crystal; space group; system; method; remark; result; observed
Li2PdO2; Immm; -0.75% uniaxial strain along [010]; PBEsol; doubtful; hole effective mass (harmonic mean over directions) 2.254 m₀; -
ScAlN2; R-3m, No. 166; (0001) in-plane biaxial strain of +1.6%; PET-OMAD-S+D3(BJ) (machine-learned potential); -; volume per atom 9.7 Å^3/atom; -
hexagonal tantalum diboride; -; -; PBEsol; -; "single-crystal elastic constant C13 214.0 GPa; single-crystal elastic constant C33 473.9 GPa; single-crystal elastic constant C44 232.9 GPa; direction-averaged Drude plasma frequency 9.136 eV; unscreened plasma energy in the basal plane 9.043 eV; free-carrier plasma energy in the c direction 9.319 eV"; -
fluorite-type AuGa2; -; uniaxial strain ∥ [001]: -1.2%; PBEsol; -; "basal-plane resistivity scaling figure of merit (ρ_0λ) 10.10 10⁻¹⁶ Ω m²; (ρλ)_c 10.38 10⁻¹⁶ Ω m²; E_strain 0.126 meV/atom; σ (uniaxial, tension positive) -0.314 GPa"; -
hcp silver; -; uniaxial strain ∥ [1-100]: +1%; PBE; -; calculated VBM–CBM gap 0.00 eV; unstrained Ag (Fm-3m): band gap = 0 eV (a metal, no gap)
TiTaWAl5; P4/mmm, No. 123; -; PBEsol; -; DOS near E_F (about ±0.2 eV) 0.582 states/eV per atom; -
TaWCo6; P-6m2, No. 187; -; EAM (force field); -; softest optical mode frequency at q = 0 (negative if unstable) 41.42 cm-1; -
AlBN2; R3m; +1.6% biaxial strain in the (0001) plane; PBEsol; -; "Hill shear modulus 125.3 GPa; VRH-averaged elastic modulus E 317.7 GPa; single-crystal elastic constant C11 363.3 GPa; single-crystal elastic constant C12 172.6 GPa; single-crystal elastic constant C13 92.05 GPa"; -
SrRh2P2; I4/mmm, No. 139; -; PBEsol; -; volume per atom 17.8 Å^3/atom; -
Ga3AlAs4; P-4m2, No. 115; -; PBEsol; -; bulk modulus B_0 70 GPa; -
zinc-blende SiGe; -; (001) in-plane biaxial strain of -0.8%; B3LYP; -; calculated VBM–CBM gap 1.71 eV; Si0.5Ge0.5 (alloy, amorphous): optical gap = 1.45 eV (film, hydrogenated a-Si,Ge:H, about 50 at.% Ge, glow discharge, Tauc plot)
rock-salt HfC; Fm-3m; -; r²SCAN; -; "electron-phonon coupling constant λ 0.190; mean free path l_e of conduction electrons at room temperature 24.55 nm"; -
Mo2TaC2N; P-3m1, No. 164; at the lattice parameters of Hf2TaC2N; PBEsol; -; "average nearest-neighbor distance 2.230 Å; mean distance d_avg of the 6 nearest atoms from the Mo site 2.257 Å"; -
HfZrCO; P4/mmm, No. 123; -; r²SCAN; -; softest optical mode frequency at q = 0 (negative if unstable) 161.3 cm-1; -
In2PSb; R-3m; -; r²SCAN; -; calculated VBM–CBM gap 0.00 eV; -
magnesium germanium nitride; R3m, No. 160; (0001) in-plane biaxial strain of -0.75%; PBEsol; -; "single-crystal elastic constant C33 311.4 GPa; single-crystal elastic constant C44 50.26 GPa; E_strain 1.554 meV/atom; mean in-plane stress (negative in compression) -2.562 GPa; Hill-averaged Poisson ratio 0.291; longitudinal wave velocity of the polycrystalline aggregate 7.392 km s⁻¹"; -
rock-salt sodium fluoride; -; -; PBE; -; volume per atom 12.9 Å^3/atom; volume = 12.44 Å³/atom (303 K, diffraction)
strontium nitride bromide; R-3m, No. 166; -; PBEsol; -; "Hill shear modulus 30.10 GPa; VRH-averaged elastic modulus E 75.31 GPa; single-crystal elastic constant C11 95.75 GPa; single-crystal elastic constant C12 30.55 GPa; single-crystal elastic constant C13 27.77 GPa; single-crystal elastic constant C33 90.66 GPa"; -
K2PdC2; P-3m1, No. 164; uniaxial strain ∥ [0001]: +1%; GLLB-SC; -; electron effective mass m* 0.48 m₀; -
zinc-blende cadmium telluride; -; (001) in-plane biaxial strain of +2%, no out-of-plane cell relaxation; LDA; -; calculated minimum direct energy gap 0.478 eV; unstrained CdTe (zinc blende, F-43m): band gap = 1.47 eV (298 K)
Ta; Im-3m; +0.75% biaxial strain in the (001) plane; PBEsol; -; calculated VBM–CBM gap 0.00 eV; unstrained Ta (Im-3m): band gap = 0 eV (a metal, no gap)
Al2PSb; P3m1; -; PBEsol; without LO-TO splitting; top zone-centre optical mode 412 cm-1; -
wurtzite zinc oxide; -; at a pressure of 2 GPa; LDA; -; volume per atom 11.1 Å^3/atom; ZnO (P63mc) at ambient pressure: volume = 11.80 Å³/atom (diffraction)
CuZn; Pm-3m, No. 221; at the lattice parameters of AuZn; PBEsol; -; bulk modulus B_0 35 GPa; unstrained CuZn (Pm-3m): bulk modulus = 116.2 GPa (from measured elastic constants)